Task: estimate the r2SCAN result for Al2O4Sr (space group No. 4).
Answer: computed band gap Eg 4.92 eV
In experiments on it, the band gap is 6.5 eV.

Q: What does HSE06 give for HRbS (space group No. 11)?
A: The computed band gap Eg is 4.32 eV.

Q: What does GW (G0W0@r2SCAN) give for GaInO5Sn (space group No. 10) (start: r²SCAN)?
A: The computed band gap Eg is 3.88 eV.

Task: estimate the r2SCAN result for As2CdGeRb (space group No. 2).
Answer: computed band gap Eg 1.06 eV